DFT results

PBEsol+DMFT gives WMoS3Se in R3m a highest long-lived on-site d-electron moment in the paramagnetic (PM) phase of 0.000 μ_B and a highest instantaneous on-site magnetic moment of the d electrons of 1.739 μ_B.
DFT-r2SCAN predicts that Tl2TeSeO6F2 in Pm has a harmonic average of the effective mass of holes over crystal directions of 1.397 m₀ and a frequency of the highest optical mode at Γ in the computed cell of 815.8 cm^-1.
DFT-HSE06 gives CoGe2 in I4/mcm a volume of 13 Å^3/atom.
HISS predicts that Na2GeBr3Cl in Amm2 has a harmonic average of the effective mass of holes over crystal directions of 1.534 m₀ and a frequency of the highest optical mode at Γ in the computed cell of 203.0 cm^-1.
DFT-r2SCAN predicts that Ta2VN3 in P-62c (remark: without LO-TO splitting) has an ω_max(Γ) of 755 cm^-1.
DFT-PBEsol predicts that Mg3TeS2 in Cmc21 has a modulus of rigidity (Hill average) of 14.99 GPa, an isotropic Young's modulus in the Voigt–Reuss–Hill (VRH) scheme of 40.87 GPa, a frequency of the highest optical mode at Γ in the computed cell of 340.8 cm^-1, a mixing energy relative to MgTe and MgS in the P63mc structure of 14.91 meV per atom, a Poisson's ratio from the Hill-averaged bulk and shear moduli of 0.363 and a vL (polycrystal) of 4.940 km s⁻¹.
r2SCAN+SOC predicts that Au5In in P-62m has a volume of 18 Å^3/atom.
DFT-HSE06 gives Mg2SiGeAs4 in I-4 a calculated minimum direct band gap of 1.910 eV.
DFT-r2SCAN gives SrWS4 in I41/a an E_f of -1.2 eV atom⁻¹.
DFT-PBEsol gives IrRhZnAl in F-43m (remark: without LO-TO splitting) an ω_max(Γ) of 313 cm^-1.
DFT-r2SCAN gives Nb4CuGa in I422 a density of 8.444 g cm⁻³, a mean nearest-neighbour (NN) spacing of 2.640 Å, a cell length a of 6.241 Å, a lattice parameter c of 5.099 Å and a mean Nb-site bond distance (CN = 15) of 3.048 Å.
DFT-PBEsol gives Zn2AgInTe4 in I-42m a softest optical mode frequency at q = 0 (negative if unstable) of 41.30 cm^-1, a lattice thermal conductivity at 300 K, averaged over x, y and z of 4.757 W m-1 K-1, a phonon thermal conductivity κph in the plane normal to c at 300 K of 4.820 W m-1 K-1, a lattice thermal conductivity parallel to c (300 K) of 4.630 W m-1 K-1 and an average κL at 300 K (isotopically pure) of 4.803 W m-1 K-1.
DFT-PBEsol gives L12 MnPt3 in Pm-3m a volume of 15 Å^3/atom. Experiment gives MnPt3 (Pm-3m) a volume of 14.83 Å³/atom (diffraction).
DFT-HSE06 predicts that BaMgZn2 in Amm2 has a calculated band-gap energy of 0.0 eV.
rVV10 gives ZrS2 (zirconium(IV) sulfide) in P63mc (+3% uniaxial strain along [11-20]) an E_strained − E_unstrained of 7.466 meV per atom and a longitudinal stress in uniaxial tension (+) or compression (−) of 3.352 GPa.
AM05 gives Pb2CdSeSTe in Cm (remark: doubtful: it includes the strain energy of another functional's geometry) a mixing energy relative to Pb2CdSe2Te and Pb2CdS2Te in the P3m1 structure of 3.692 meV per atom.
DFT-PBEsol predicts that In2GaAs2Sb in P-3m1 has a DOS within ~0.2 eV of EF of 0.473 states/eV per atom, a Drude ħω_p (rms average over x, y and z) of 6.190 eV, a ħω_p,ab of 6.223 eV, a Drude plasma energy ħω_p along the c axis of 6.123 eV, a direction-averaged ρλ of 12.19 10⁻¹⁶ Ω m² and a ρλ figure of merit for basal-plane transport of 11.90 10⁻¹⁶ Ω m².
DD-RSH-CAM predicts that Ruddlesden-Popper Ba2SnO4 in I4/mmm (+1.6% biaxial strain in the (001) plane) has a calculated minimum direct band gap of 5.950 eV.
mTASK gives wurtzite magnesium selenide (+1.5% uniaxial strain along [11-20]) a calculated minimum direct band gap of 5.752 eV. Experimentally, unstrained MgSe (zinc blende, F-43m) has a band gap of 4.05 eV (300 K).
TM predicts that CaCdCu in P4/nmm has a calculated band-gap energy of 0.0 eV.
BEEF-vdW predicts that Zr3Ru2NiGa3 in P-62m has an E_f of -0.6 eV atom⁻¹.
DFT-r2SCAN predicts that Zn4TaPN6 in Cm has a volume of 11 Å^3/atom.
DFT-PBEsol predicts that Hf3NbC4 in Cmmm (remark: without LO-TO splitting) has an ω_max(Γ) of 716 cm^-1.
DFT-PBEsol predicts that zinc-blende cadmium(II) telluride (+0.5% uniaxial strain along [111]) has an E_strained − E_unstrained of 0.131 meV per atom and a longitudinal stress in uniaxial tension (+) or compression (−) of 0.259 GPa.